crystal	space group	case	theory	remark	result	expt.
YSc2Ga2N5	Imm2, orthorhombic	ε = +1.6% along [001], all other strain components zero	DFT-r2SCAN	-	me* 0.36 m₀	-
Fe2RuCd	Fm-3m, cubic	-	DFT (LDA)	-	near-Fermi-level density of states (DOS, window half-width ≈ 0.2 eV) 1.326 states/eV per atom; mean carrier speed at the Fermi energy 1.629 10⁵ m/s; spin polarization around the Fermi energy -55.65 %; largest on-site spin moment 2.589 μ_B	-
W2TeO9	Cmmm	+3% shear strain between [100] and [001]	DFT (LDA)	-	calculated Eg 0.5 eV	-
Ag3Hg3Sn2	Pmm2, orthorhombic	-	PET-OMAD-S (machine-learned potential)	-	formation energy from the elements 0.0 eV atom⁻¹	-
TmLa	P-6m2, hexagonal	under +3.38% shear between [1-100] and [11-20]	DFT-PBE	-	total magnetic moment per atom 0.6 Bohr magnetons per atom	-
TiMoS4	P-6m2, hexagonal	-	GFN1-xTB (tight binding)	doubtful: it relaxed to a cell whose proportions differ from the given one's by over 8%; without LO-TO splitting	highest-frequency Γ mode without LO–TO splitting 396 1/cm	-
Mo	Im-3m	started as bcc	DFT-PBEsol	-	unit-cell edge length a 3.130 Å; crystallographic density Dx 10.39 g/cm^3; mean nearest-neighbour (NN) spacing 2.710 Å; minimum nearest-neighbour distance for Mo 2.710 Å	a = 3.14 Å, density 10240 kg/m³, or 10.24 g/cm³
TiSnS4	P-3m1	-	PBEsol0	-	calculated minimum direct band gap 1.943 eV	-
ordered PdSe0.5Te0.5	P-6m2, hexagonal	-1% (0001) biaxial strain	DFT (LDA)	-	near-Fermi-level density of states (DOS, window half-width ≈ 0.2 eV) 0.542 states/eV per atom	-
Zr2CB	P4/mmm, tetragonal	-	MACE-MPA-0 (machine-learned potential)	-	V/N 14 Å³/atom	-
Au4Ag5Sn3	P3m1, trigonal	(0001) biaxial strain, ε∥ = +2.4%, ε⊥ = 0	DFT-PBEsol	-	near-Fermi-level density of states (DOS, window half-width ≈ 0.4 eV) 0.238 states/eV per atom; avg. in-plane stress (+ = tension) 4.898 GPa	-
ordered In0.8Al0.2P	R3m, rhombohedral	-	DFT (LDA)	-	formation energy from the elements -0.3 eV atom⁻¹	-
α-quartz silicon dioxide	-	-	DFT-PBE	-	V/N 13 Å³/atom	volume 12.55 Å³/atom (diffraction)
LiGa	Fd-3m, cubic	fixed LiAl cell	PBEsol+SOC	-	mean carrier speed at the Fermi energy 6.279 10⁵ m/s	-
Si5GeN8	Pm	+2.4% uniaxial strain along [010], other dimensions held	DFT-PBEsol	-	me* 0.48 m₀	-
In3Cu5O4	Pm, monoclinic	-	MACE-MPA-0 (machine-learned potential)	-	V/N 17 Å³/atom	-
zinc-blende CdTe	F-43m	+1.2% biaxial strain in the (001) plane	SCAN	-	V/N 35 Å³/atom	unstrained CdTe (F-43m): volume 34.01 Å³/atom (diffraction)
ordered Mg0.5Hg0.5O	P3m1, trigonal	-	SevenNet-l3i5 (machine-learned potential)	-	K0 94 GPa	-
rocksalt titanium mononitride	Fm-3m, cubic	(001) biaxial strain, ε∥ = +2%, ε⊥ = 0	DFT-PBEsol	-	mean nearest-neighbour (NN) spacing 2.103 Å; d_min(N–first shell) 2.103 Å; longest N bond length in the first coordination shell 2.145 Å	-
CoNi6Al	P4/mmm	-	DFT-PBE	-	calculated Eg 0.0 eV	-
Hf6CoBi2	P-62m	+3% biaxial strain in the (0001) plane	MS2	-	near-Fermi-level density of states (DOS, window half-width ≈ 0.2 eV) 0.663 states/eV per atom	-
α′-Ag3In	-	-	PET-MAD-S 1.6 (machine-learned potential)	-	wavenumber of the lowest-lying optical phonon at the Brillouin zone centre (negative if imaginary) 92.84 1/cm	-
scandium tantalate	P-4m2, tetragonal	-	DFT-PBE	-	formation energy from the elements -3.0 eV atom⁻¹	-
ordered Hf0.2Zr0.8O2	I4/m, tetragonal	-1.5% (001) biaxial strain	HSE06@PBE	-	calculated minimum direct band gap 5.725 eV	-